Computed values

We ran r²SCAN+U on RuCr2BaO6 (Pnma) and found that its volume is 14.0 Å³/atom.
When InSbTe3 (R3m) is calculated with r²SCAN+rVV10, the volume is 32.1 Å³/atom.
We ran r2SCAN meta-GGA on WIn3N5 (P2_1) and found that its volume is 16.7 Å³/atom.
We ran HSE06 hybrid DFT on ordered ZnSe0.875S0.125 (P-42m) and found that its volume is 22.7 Å³/atom.
When Ru2SrTe5 (Cmcm) is calculated with r2SCAN meta-GGA, the volume is 27.6 Å³/atom.
We ran r²SCAN+rVV10 on Hf3Te5 (R-3m) and found that its volume is 29.3 Å³/atom.
When Ga3NiO3 (P6_3/m) is calculated with r2SCAN meta-GGA, the volume is 12.8 Å³/atom.
When CuTe (P-3m1) (nonmagnetic calculation) is calculated with r²SCAN+rVV10, the volume is 23.5 Å³/atom. As measured, CuTe (Pmmn) has a volume of 21.37 Å³/atom (diffraction).